DFT results

Compound & Space group & Theory & Volume [Å³ per atom] & measured \\
\hline
Sc5Os4Ga & Cmmm & r2SCAN & 16.8 & - \\
NaGdTi16Ge14O48 & R3 & r²SCAN+U+rVV10 & 13.4 & - \\
ordered In0.5Al1.5S3 & R3m & HSE06+D3 & 19.9 & - \\
FeWO4 & P-1 & r²SCAN+U & 11.3 & FeWO4 (P2/c): volume = 11.66 Å³/atom (diffraction) \\
Y23AgAl8O48 & Pm & r2SCAN & 13.1 & - \\
MnGeF8 & C2/m & r²SCAN+rVV10 & 11.3 & - \\
6H-perovskite Ba3CaIr2O9 & P63/mmc & r2SCAN & 14.6 & - \\
cubic SrTiO3 & - & r2SCAN & 11.9 & volume = 11.85 Å³/atom (diffraction) \\
Li6O2Te & P-31m & HSE06 & 14.7 & - \\
Li3In7P8 & I-4m2 & r²SCAN+rVV10 & 22.8 & - \\
LiZn5Ni24O30 & C2/m & r²SCAN+U & 9.2 & - \\
Pt3Ga4Ge3 & Im-3m & r2SCAN & 17.4 & - \\
Hf3ZnC2Bi & R3m & r2SCAN & 17.1 & - \\
NaB5C & P4mm & r2SCAN & 9.6 & - \\
AgInGeS4 & Pna21 & r2SCAN & 24.1 & - \\
K4Ta3NbO12 & Amm2 & r2SCAN & 12.8 & - \\